Computed values

compound  space group  system  observed  theory  remark  calculated direct gap Eg,dir [eV]
ferroelectric LiNbO3  -  -  smallest direct gap = 4.3 eV (single crystal, 298 K, direct transition)  PBE  -  3.546
trigonal ordered GaP0.5As0.5  P3m1  -  GaP0.5As0.5 (alloy, F-43m): smallest direct gap = 2.04 eV (polycrystal, 1e+17 carriers per cm³, 300 K, electroreflectance)  r2SCAN  -  1.117
rhombohedral LiBS2  R3m  under 2 GPa  -  PBE0@PBE  -  2.964
LiNbO3-type LiTaO3  -  -  smallest direct gap = 4.9 eV (298 K)  r2SCAN  -  4.389
Hf2N2ClBr  -  sheet  -  HSE06  -  3.589
rock-salt PbTe  Fm-3m  -  smallest direct gap = 0.32 eV (rocksalt, 300 K)  PBE0@PBE  -  1.667
hexagonal AlP  P63/mmc  -  AlP (F-43m): smallest direct gap = 3.6 eV (298 K)  optB88-vdW  -  1.204
SrSnTi2O6  Amm2  -  -  r2SCAN  -  2.254
tetragonal Na2CaOF2  P4/mmm  (001) in-plane biaxial strain of -1%  -  HSE06@PBE  -  3.829
GaAlN2  P3m1  +1% biaxial strain in the (11-20) plane  -  PBEsol  -  2.653
orthorhombic ZnSiN2  Pna21  -1.5% uniaxial strain along [100]  -  HSE06@PBE  -  5.160
rhombohedral ordered GeS0.4Se0.6  R-3m  in the unit cell of Sn5S2Se3  -  LDA  -  0.361
Au2S  Pn-3m  at 6 GPa  -  HSE06  -  2.595
ZrO2  Fm-3m  on the lattice of CeO2  unstrained ZrO2 (monoclinic, P21/c): smallest direct gap = 5.3 eV (electron energy loss spectroscopy)  HSE06  -  4.695
tetragonal ordered Hf0.75Zr0.25O2  I-42m  (100) in-plane biaxial strain of +3%  -  HSE06@PBE  -  6.251
orthorhombic BeBr2  Ibam  -  -  PBE0@PBE  -  7.403
LaSO  Cmce  -  -  HSE06@PBE  -  3.146
beta-cristobalite SiO2  I-42d  -  SiO2 (P42/mnm): optical gap = 8.75 eV (single crystal, 290 K, optical absorption threshold)  HSE06+D3(BJ)  -  7.519
hexagonal ordered InGa0.5Al0.5O3  P-6m2  +4.5% shear deformation between [0001] and [11-20]  -  PW91  -  1.710
trigonal GeSSe  P3m1  -  -  r2SCAN+D3(BJ)  -  1.064
orthorhombic ordered AlP0.75As0.25  Amm2  -  -  HSE06  -  2.192
trigonal ordered MoS0.25Se0.25Te1.5  P3m1  -  -  HSE06  -  0.310
tetragonal ordered Hf0.5Zr0.5O2  P-4m2  ε_[100] = -1%, uniaxial  -  PBE  -  4.307
orthorhombic Sb2Se3  Pnma  (100) in-plane biaxial strain of +2%  unstrained Sb2Se3 (orthorhombic, Pnma): smallest direct gap = 1.17 eV (298 K)  PBE0@PBE  -  1.939
orthorhombic B4Al2P5As  Pmm2  -  -  HSE06  -  0.713
PtS2  -  sheet  -  PBE+SOC  -  1.800
SnBi2Te4  -  sheet  -  HSE03  -  1.083
Cu2InGaO4  P-3m1  -  -  LDA  -  0.999
BiSbI6  -  sheet  -  LDA  -  2.394
orthorhombic Ba2ZnBi2  Ibam  (010) in-plane biaxial strain of +1.5%  -  PBE  doubtful: the gap is so narrow that the bands may be crossed or inverted  0.362
CdI2  -  sheet  -  PBE+D3  -  2.656
rhombohedral GaAsP2S6  R3  -  -  PBE0@PBE  -  2.509